{"compound": "orthorhombic TaSb2PO10", "space_group": "Amm2, no. 38", "method": "GGA-PBEsol", "volume [Å³/atom]": 15}
{"compound": "orthorhombic tridymite (silica)", "space_group": "C2221, no. 20", "system": "under uniaxial strain of -0.5% in the [100] direction", "method": "BKS (force field)", "volume [Å³/atom]": 15, "experiment": "unstrained SiO2 (C2221): volume = 15.08 Å³/atom (diffraction)"}
{"compound": "tetragonal ordered Sc0.8In0.2N", "space_group": "I4/mmm, no. 139", "method": "SevenNet-l3i5+D3(BJ) (machine-learned potential)", "volume [Å³/atom]": 12}
{"compound": "2H-tungsten diselenide", "system": "(0001)-plane biaxial strain: +1.2%", "method": "PET-OMat-S+D3(BJ) (machine-learned potential)", "volume [Å³/atom]": 20, "experiment": "unstrained WSe2 (P63/mmc): volume = 20.15 Å³/atom (diffraction)"}
{"compound": "rhombohedral Ba3ScFeO6", "space_group": "R-3c, no. 167", "method": "PBE+U", "volume [Å³/atom]": 16}
{"compound": "SiCO4", "space_group": "C2221", "method": "GGA-PBEsol", "volume [Å³/atom]": 10}
{"compound": "Nb3Mo2CN4", "space_group": "Amm2", "method": "WC", "volume [Å³/atom]": 11}
{"compound": "KMnCrF6", "space_group": "Imma", "method": "PBE+U", "volume [Å³/atom]": 17}
{"compound": "silicon (Si)", "method": "optB88-vdW", "volume [Å³/atom]": 20, "experiment": "volume = 20.02 Å³/atom (298 K, diffraction)"}
{"compound": "Ni3Ag3Sn2", "space_group": "P-4m2", "method": "PET-OMat-S (machine-learned potential)", "volume [Å³/atom]": 16}
{"compound": "trigonal PbSi2C2Sn", "space_group": "P3m1, no. 156", "system": "under uniaxial strain of -2.4% in the [0001] direction", "method": "rev-vdW-DF2", "volume [Å³/atom]": 16}
{"compound": "wurtzite lithium fluoride", "method": "CHGNet 0.3.0 (machine-learned potential)", "volume [Å³/atom]": 11, "experiment": "LiF (Fm-3m): volume = 8.17 Å³/atom (diffraction)"}
{"compound": "VPtNi", "space_group": "C2/c", "system": "+1.2% biaxial strain in the (001) plane", "method": "GGA-PBEsol", "volume [Å³/atom]": 13}
{"compound": "orthorhombic Ti3MoCN", "space_group": "Imm2, no. 44", "method": "GGA-PBEsol", "volume [Å³/atom]": 13}
{"compound": "GeBiSb3Te7", "space_group": "P3m1", "method": "rev-vdW-DF2", "volume [Å³/atom]": 32}
{"compound": "orthorhombic ScTaGa2As2", "space_group": "F222, no. 22", "method": "GGA-PBEsol", "volume [Å³/atom]": 17}
{"compound": "bixbyite indium oxide", "space_group": "Ia-3, no. 206", "method": "GGA-PBEsol", "volume [Å³/atom]": 13, "experiment": "volume = 12.94 Å³/atom (diffraction)"}
{"compound": "monoclinic ordered W0.375Mo0.625N", "space_group": "Cm, no. 8", "system": "under uniaxial strain of +1% in the [001] direction", "method": "GGA-PBE", "volume [Å³/atom]": 10}
{"compound": "trigonal Ga3Al3N4Sb2", "space_group": "P3m1, no. 156", "system": "at 4 GPa", "method": "LDA", "volume [Å³/atom]": 14}
{"compound": "monoclinic ordered Mg0.25Zn0.75O", "space_group": "Cc, no. 9", "method": "SevenNet-0 (machine-learned potential)", "volume [Å³/atom]": 12}
{"compound": "VO2", "space_group": "I4/mmm", "method": "GGA-PBEsol", "volume [Å³/atom]": 23, "experiment": "VO2 (P21/c): volume = 9.79 Å³/atom (diffraction)"}
{"compound": "rhombohedral GeSi13", "space_group": "R3, no. 146", "method": "PET-OMAD-S (machine-learned potential)", "volume [Å³/atom]": 20}
{"compound": "rhombohedral Ta2CSi", "space_group": "R-3m, no. 166", "method": "r²SCAN", "volume [Å³/atom]": 14}
{"compound": "orthorhombic AuCuSn8", "space_group": "C222, no. 21", "system": "under uniaxial strain of +1% in the [100] direction", "method": "GGA-PBEsol", "volume [Å³/atom]": 24}